DFT results

compound & symmetry & case & theory & remark & result & observed \\
\hline
Au$_{2}$AgAl & P4/mmm & - & DFT (PBEsol) & - & lowest zone-center optical phonon frequency (negative if imaginary) 63.61 cm^-1 & - \\
BaPtWO6 & P312 & - & DFT (r2SCAN) & - & ΔE$_{f}$ -2.0 eV/atom & - \\
TiMo$_{2}$Si$_{2}$C$_{5}$ & P3m1 & - & PET-MAD-S 1.6 (machine-learned potential) & - & atomic volume 12 Å³/atom & - \\
Na$_{2}$LiRhH$_{6}$ & P$\bar{3}$m1 & +0.8% biaxial strain in the (0001) plane & hybrid DFT (HSE06) & - & out-of-plane strain ε$_{⊥}$ for the (0001) orientation 0.139 % & - \\
GaScIn$_{2}$N$_{4}$ & Cm & - & DFT (r2SCAN) & - & lowest zone-center optical phonon frequency (negative if imaginary) 95.23 cm^-1; direction-averaged optical dielectric constant 8.414; orientationally averaged refractive index in the long-wavelength limit 2.901 & - \\
Ag$_{2}$BiAsO$_{6}$ & C2 & - & hybrid DFT (HSE06) & - & atomic volume 14 Å³/atom & - \\
Sc$_{2}$MoGa$_{5}$ & I4mm & - & DFT (PBEsol) & - & C33 191.0 GPa; C44 55.18 GPa; polycrystalline Poisson's ratio ν (Hill average) 0.327 & - \\
AgCuGa$_{2}$O$_{4}$ & P$\bar{6}$m2 & - & MACE-MPA-0 (machine-learned potential) & without LO-TO splitting & highest phonon wavenumber at q = 0 (without LO–TO splitting) 660 cm^-1 & - \\
SrLa$_{2}$S$_{2}$F$_{4}$ & I4/mmm & - & optPBE-vdW & - & atomic volume 18 Å³/atom & - \\
Ti$_{3}$TaNb$_{2}$W$_{3}$Al$_{3}$ & Imm2 & - & DFT (r2SCAN) & - & longest Ta bond length in the first coordination shell 2.774 Å & - \\
TiMo$_{3}$Se$_{2}$Te$_{6}$ & P3m1 & +2% uniaxial strain along [1-100] & r2SCAN+rVV10 & - & DOS near E$_{F}$ (about ±0.4 eV) 0.234 states/eV per atom; strain energy per atom 3.461 meV/atom; uniaxial normal stress (compression negative) 2.234 GPa & - \\
AgCuIn$_{2}$Bi$_{2}$ & F222 & - & DFT (PBEsol) & - & lowest zone-center optical phonon frequency (negative if imaginary) 36.77 cm^-1 & - \\
Ru$_{3}$Al$_{5}$ & Cmm2 & - & PET-MAD-S 1.6 (machine-learned potential) & - & ΔE$_{f}$ -0.4 eV/atom & - \\
zircon-type BiVO$_{4}$ & - & +1.5% biaxial strain in the (001) plane & DFT (PBEsol) & - & theoretical direct gap E$_{g}$,dir 2.680 eV & - \\
MgHfPt$_{4}$Zn$_{2}$ & P4/mmm & - & DFT (PBEsol) & - & atomic volume 15 Å³/atom & - \\
WRu3 & I4/mmm & - & DFT (PBEsol) & - & elastic-constant Debye temperature T$_{D}$ 493.8 K & - \\
Ca$_{2}$BrCl$_{7}$ & P1 & - & DFT (PBEsol) & - & bulk modulus K 15 GPa & - \\
SrLaAg$_{2}$Ga$_{2}$ & P$\bar{3}$m1 & - & DFT (r2SCAN) & - & ρ 6.371 g/cm³; avg. NN distance r$_{NN}$ 2.905 Å; a 4.653 Å; c-axis length 8.088 Å; mean bond length between the Ga site and its 3 nearest neighbours 2.688 Å & - \\
HfSiO$_{4}$ & I$\bar{4}$m2 & - & DFT (r2SCAN) & - & atomic volume 23 Å³/atom & HfSiO4 (I41/amd): volume = 10.73 Å³/atom (diffraction) \\
ZrTaFeAl3 & R3m & - & DFT (PBEsol) & - & DOS near E$_{F}$ (about ±0.2 eV) 0.817 states/eV per atom; near-E$_{F}$ spin polarization -8.83 %; Voigt–Reuss–Hill shear modulus 97.82 GPa; Hill-averaged Young's modulus 239.9 GPa; C11 275.8 GPa; C12 80.92 GPa & - \\
RbLiTlSb & R3m & - & DFT (PBEsol) & without LO-TO splitting & highest phonon wavenumber at q = 0 (without LO–TO splitting) 348 cm^-1 & - \\
YScIn$_{2}$N$_{4}$ & P4/mmm & +3.6% biaxial strain in the (001) plane & DFT (LDA) & without LO-TO splitting & highest phonon wavenumber at q = 0 (without LO–TO splitting) 552 cm^-1 & - \\
Ca2AlTaO6 & Fm-3m & - & hybrid DFT (HSE06) & - & atomic volume 11 Å³/atom & - \\
AgMnO$_{2}$ & C2/m & -1% biaxial strain in the (100) plane & DFT (PBEsol) & not the ground state & atomic volume 12 Å³/atom & - \\
Fr$_{2}$RbBiH$_{6}$ & Fm$\bar{3}$m & - & DFT (PBEsol) & - & bulk modulus K 16 GPa & - \\
Ruddlesden-Popper Sr$_{2}$TiO$_{4}$ & I4/mmm & +1% biaxial strain in the (110) plane & hybrid DFT (HSE06) & - & theoretical direct gap E$_{g}$,dir 3.719 eV; strain energy per atom 2.072 meV/atom; mean in-plane stress σ$_{∥}$ (positive = tensile) 2.710 GPa & - \\
AsPS$_{3}$ & Pc & - & HSE06+D3(BJ) & doubtful: it includes the strain energy of another functional's geometry & mixing enthalpy with respect to P21/c As$_{2}$S$_{3}$ and P21/c P$_{2}$S$_{3}$ -3.107 meV/atom & - \\
AuCd-type MoPt & - & -0.8% biaxial strain in the (010) plane & DFT (r2SCAN) & - & longest Pt bond length in the first coordination shell 2.820 Å; out-of-plane strain ε$_{⊥}$ for the (010) orientation 0.501 % & - \\
Sb$_{2}$Te$_{3}$ & Fdd2 & - & SevenNet-0 (machine-learned potential) & - & atomic volume 36 Å³/atom & Sb2Te3 (R-3m): volume = 31.24 Å³/atom (diffraction) \\
Ga$_{4}$AlBN$_{6}$ & R3 & -1% uniaxial strain along [0001] & DFT (PBEsol) & - & ε(0) 10 & - \\
Ca2TiGeO6 & Fm-3m & - & DFT (PBEsol) & - & Voigt–Reuss–Hill shear modulus 116.0 GPa; Hill-averaged Young's modulus 289.9 GPa; C11 349.5 GPa; C12 114.8 GPa; C44 115.1 GPa & - \\
Ru$_{4}$Al$_{3}$Si & Pmmm & - & DFT (r2SCAN) & - & DOS near E$_{F}$ (about ±0.2 eV) 0.640 states/eV per atom & - \\